## Ga4Se3Te [P3m1], ε_[11-20] = +1.2%, uniaxial
SevenNet-l3i5+D3(BJ) (machine-learned potential) results
remark: without LO-TO splitting
maximum zone-center phonon frequency (no LO-TO splitting): 272 1/cm

## alpha-Sn [Fd-3m]
GFN1-xTB (tight binding) results
remark: without LO-TO splitting
maximum zone-center phonon frequency (no LO-TO splitting): 215 1/cm
experiment: Sn (diamond cubic (alpha-Sn), Fd-3m): highest zone-centre phonon 198 cm⁻¹ (film, 300 K, Raman spectroscopy)

## tetragonal rutile tin dioxide, +1.2% (110) biaxial strain
PET-MAD-S 1.6 (machine-learned potential) results
remark: without LO-TO splitting
maximum zone-center phonon frequency (no LO-TO splitting): 741 1/cm
experiment: unstrained SnO2 (rutile, P42/mnm): highest zone-centre phonon 776 cm⁻¹ (B2g Raman)

## TiZrCN [P4/mmm], +1.5% uniaxial strain along [100]
DFT-r2SCAN results
remark: without LO-TO splitting
maximum zone-center phonon frequency (no LO-TO splitting): 588 1/cm

## Cd2SeS [P-4m2], +0.75% biaxial strain in the (001) plane
DFT-PBE results
remark: without LO-TO splitting
maximum zone-center phonon frequency (no LO-TO splitting): 234 1/cm

## GaAlNP [P3m1], -0.8% biaxial strain in the (0001) plane
DFT-r2SCAN results
remark: without LO-TO splitting
maximum zone-center phonon frequency (no LO-TO splitting): 715 1/cm

## MoSi4W [Cmmm], +3% (100) biaxial strain
DFT (LDA) results
remark: without LO-TO splitting
maximum zone-center phonon frequency (no LO-TO splitting): 401 1/cm

## Al2AsP [C2]
DFT-PBE results
remark: without LO-TO splitting
maximum zone-center phonon frequency (no LO-TO splitting): 423 1/cm

## bismuth monotelluride [Fm-3m]
RPBE results
remark: without LO-TO splitting
maximum zone-center phonon frequency (no LO-TO splitting): 84 1/cm
experiment: BiTe (P-3m1): highest zone-centre phonon 128 cm⁻¹ (film, Raman at room temperature)

## GeSiTi2 [P-6m2], (0001)-plane biaxial strain: -2.4%, cell clamped out of plane
DFT-r2SCAN results
remark: without LO-TO splitting
maximum zone-center phonon frequency (no LO-TO splitting): 426 1/cm

## Al2InN5Sc2 [Immm]
SevenNet-l3i5 (machine-learned potential) results
remark: without LO-TO splitting
maximum zone-center phonon frequency (no LO-TO splitting): 707 1/cm

## GeO8SiSn2 [I-4]
rigid-ion Morse (force field) results
remark: without LO-TO splitting
maximum zone-center phonon frequency (no LO-TO splitting): 884 1/cm

## B5InP6 [P-62m]
GFN1-xTB (tight binding) results
remark: without LO-TO splitting
maximum zone-center phonon frequency (no LO-TO splitting): 964 1/cm

## AlGaTi2 [Cmmm], uniaxial [010] strain of +1.5%, laterally clamped
PET-OMat-S (machine-learned potential) results
remark: without LO-TO splitting
maximum zone-center phonon frequency (no LO-TO splitting): 309 1/cm

## SeTeZn2 [P-4m2]
DFT-PBEsol results
remark: without LO-TO splitting
maximum zone-center phonon frequency (no LO-TO splitting): 195 1/cm

## GaS [R-3m]
r2SCAN+rVV10 results
remark: without LO-TO splitting
maximum zone-center phonon frequency (no LO-TO splitting): 366 1/cm
experiment: GaS (3R rhombohedral R-3m): highest zone-centre phonon 362 cm⁻¹ (film, Raman)

## GeSSe, sheet
SevenNet-0 (machine-learned potential) results
remark: without LO-TO splitting
maximum zone-center phonon frequency (no LO-TO splitting): 311 1/cm

## tantalum nitride [F-43m], in the unit cell of HfN
optB88-vdW results
remark: without LO-TO splitting
maximum zone-center phonon frequency (no LO-TO splitting): 281 1/cm

## W2Mo2S5Se3 [P3m1], +2.4% biaxial strain in the (0001) plane
r2SCAN+D3(BJ) results
remark: without LO-TO splitting
maximum zone-center phonon frequency (no LO-TO splitting): 437 1/cm

## O6ScTi2Y [P3m1]
SevenNet-l3i5 (machine-learned potential) results
remark: without LO-TO splitting
maximum zone-center phonon frequency (no LO-TO splitting): 525 1/cm

## Ruddlesden-Popper strontium orthotitanate [I4/mmm], -0.75% (100) biaxial strain
rigid-ion Morse (force field) results
remark: without LO-TO splitting
maximum zone-center phonon frequency (no LO-TO splitting): 707 1/cm
experiment: unstrained Sr2TiO4 (I4/mmm): highest zone-centre phonon 578 cm⁻¹ (powder, Raman)

## Ga2AlP2As [P3m1]
GFN1-xTB (tight binding) results
remark: without LO-TO splitting
maximum zone-center phonon frequency (no LO-TO splitting): 398 1/cm

## AgCu2Al3 [P4/mmm]
PET-OMat-S (machine-learned potential) results
remark: without LO-TO splitting
maximum zone-center phonon frequency (no LO-TO splitting): 259 1/cm

## rock-salt hafnium nitride [Fm-3m]
RPBE results
remark: without LO-TO splitting
maximum zone-center phonon frequency (no LO-TO splitting): 472 1/cm

## CdMg3Te4 [Cm]
DFT-PBEsol results
remark: without LO-TO splitting
maximum zone-center phonon frequency (no LO-TO splitting): 275 1/cm

## Ga2P5Sb3 [R3m]
PET-OMat-S (machine-learned potential) results
remark: doubtful: it relaxed to a cell whose proportions differ from the given one's by over 8%; without LO-TO splitting
maximum zone-center phonon frequency (no LO-TO splitting): 370 1/cm

## InGaPAs [P3m1], -0.8% biaxial strain in the (0001) plane
DFT-PBEsol results
remark: without LO-TO splitting
maximum zone-center phonon frequency (no LO-TO splitting): 320 1/cm

## CdCs2O6Se2 [R-3m]
DFT-PBEsol results
remark: without LO-TO splitting
maximum zone-center phonon frequency (no LO-TO splitting): 779 1/cm

## Br2CaIRb [Pmma], in the unit cell of CsCaBr2I
AM05 results
remark: without LO-TO splitting
maximum zone-center phonon frequency (no LO-TO splitting): 204 1/cm

## Co3Fe4Ni [Im-3m]
DFT-PBEsol results
remark: without LO-TO splitting
maximum zone-center phonon frequency (no LO-TO splitting): 313 1/cm

## silica [P6222], -1.5% (10-10) biaxial strain
Vashishta (force field) results
remark: without LO-TO splitting
maximum zone-center phonon frequency (no LO-TO splitting): 633 1/cm
experiment: unstrained SiO2 (rutile (stishovite), P42/mnm): highest zone-centre phonon 967 cm⁻¹ (Raman scattering)

## YNbO2S2 [P-4m2]
SevenNet-l3i5 (machine-learned potential) results
remark: without LO-TO splitting
maximum zone-center phonon frequency (no LO-TO splitting): 390 1/cm